First-principles data

[r²SCAN] HgAg2F8 in P4/mcc: calculated lowest direct bandgap including spin-orbit interaction = 1.41 eV
[r²SCAN+rVV10] Tl2RbCs3H6 in P-3m1: calculated lowest direct bandgap including spin-orbit interaction = 2.00 eV
[r²SCAN] Cs3Hg2F7 in I4/mmm: calculated lowest direct bandgap including spin-orbit interaction = 3.34 eV
[r²SCAN] HfBaN2 in I-42d: calculated lowest direct bandgap including spin-orbit interaction = 2.62 eV [experiment: HfBaN2 (P4/nmm): smallest direct gap = 2.18 eV (298 K, diffuse reflectance)]
[r²SCAN] SnMgGeO5 in C2/c: calculated lowest direct bandgap including spin-orbit interaction = 2.88 eV
[r²SCAN+rVV10] Cs6OTe2 in Fm-3m: calculated lowest direct bandgap including spin-orbit interaction = 1.98 eV
[r²SCAN] PaRhSr2O6 in Fm-3m: calculated lowest direct bandgap including spin-orbit interaction = 2.13 eV
[r²SCAN] Sr2YBiO6 in R-3: calculated lowest direct bandgap including spin-orbit interaction = 3.02 eV
[r²SCAN+rVV10] Cs4Sb2Se5 in Cm: calculated lowest direct bandgap including spin-orbit interaction = 2.14 eV
[r²SCAN] RbBiTi2O6 in C2/c: calculated lowest direct bandgap including spin-orbit interaction = 3.87 eV
[r²SCAN+rVV10] PbCa2Br6 in C2/m: calculated lowest direct bandgap including spin-orbit interaction = 3.23 eV
[r²SCAN] AcYGeO5 in C2/c: calculated lowest direct bandgap including spin-orbit interaction = 3.94 eV
[r²SCAN+rVV10] Bi2MgCaK2 in P-4m2: calculated lowest direct bandgap including spin-orbit interaction = 0.67 eV
[r²SCAN+rVV10] C7H7IN2O3 in P-1: calculated lowest direct bandgap including spin-orbit interaction = 1.72 eV
[r²SCAN] Hg2Rb3Cl2F5 in I4/mmm: calculated lowest direct bandgap including spin-orbit interaction = 3.03 eV
[r²SCAN+rVV10] C14H18Cl2N2Pt in P21/c: calculated lowest direct bandgap including spin-orbit interaction = 2.85 eV
[r²SCAN] Bi2AgLiS4 in P2/m: calculated lowest direct bandgap including spin-orbit interaction = 1.18 eV
[r²SCAN] LaOsN3 in P21/c: calculated lowest direct bandgap including spin-orbit interaction = 0.20 eV
[r²SCAN] K3BiCd2O6 in C2/m: calculated lowest direct bandgap including spin-orbit interaction = 1.75 eV
[r²SCAN] NASICON NaSn2P3O12 in R-3c: calculated lowest direct bandgap including spin-orbit interaction = 4.18 eV
[r²SCAN+rVV10] BiBaSe3 in P2_12_12_1: calculated lowest direct bandgap including spin-orbit interaction = 0.92 eV
[r²SCAN+rVV10] Cs3ICl6 in Pbam: calculated lowest direct bandgap including spin-orbit interaction = 2.25 eV
[r²SCAN+rVV10] SnCaCs2Cl6 in Fm-3m: calculated lowest direct bandgap including spin-orbit interaction = 3.79 eV
[r²SCAN] BaWO6Se in P2_1/c: calculated lowest direct bandgap including spin-orbit interaction = 4.08 eV